hexagonal Na3P [P6_3/mmc, #194]
functional: DFT (PBEsol)
calculated min. direct gap: 0.450 eV

WMoB [P3m1]
functional: r2SCAN meta-GGA
C13: 179.9 GPa
C33: 538.2 GPa
C44: 170.5 GPa
direction-averaged ω_p: 5.600 eV
intraband plasma energy for polarisation parallel to the basal plane: 5.070 eV
free-carrier plasma energy in the c direction: 6.534 eV

Hf1 Ni1 Ru1 Si2 [I-4m2, #119]
functional: DFT (PBEsol)
lowest zone-centre optic mode frequency (negative when imaginary): 116.4 cm⁻¹
phonon-induced electrical resistivity parallel to the basal plane at 300 K: 25.85 uOhm cm
ρ_ph(300 K) along c: 13.77 uOhm cm
electron-phonon coupling strength λ: 0.359
mean free path l_e of conduction electrons at 300 K: 6.710 nm

N1 Ti2 Y1 [P6_3/mmc, #194]
functional: PET-OMat-S (machine-learned potential)
G_H: 32.39 GPa
VRH Young's modulus: 86.16 GPa
C11: 147.8 GPa
C12: 76.76 GPa
C13: 36.91 GPa
C33: 165.3 GPa

Bi2 Cl1 O4 Y1 [P4/mmm, #123]
functional: DFT (PBE)
volume per atom: 17.2 Å^3/atom
experiment: volume 16.46 Å³/atom (diffraction)

Rb2PtS2 [Immm]
functional: DFT (PBEsol)
lattice parameter a: 3.639 Å
cell length b: 7.189 Å
lattice parameter c: 9.797 Å
crystallographic density D_x: 5.574 g/cm³
average nearest-neighbor distance ⟨d_NN⟩: 2.756 Å
experiment: a = 3.64, b = 7.33, c = 9.87 Å (diffraction, on the paper's own axes)

Lu1 Pd2 Si2 [I4/mmm, #139]
functional: PET-OMAD-S (machine-learned potential)
remark: without LO-TO splitting
highest optical phonon frequency at Γ: 475 cm⁻¹

ZB GaAs, +2.4% uniaxial strain along [110]
functional: vdW-DF-cx
calculated min. direct gap: 0.201 eV
experiment: unstrained GaAs (zincblende, F-43m): band gap 1.43 eV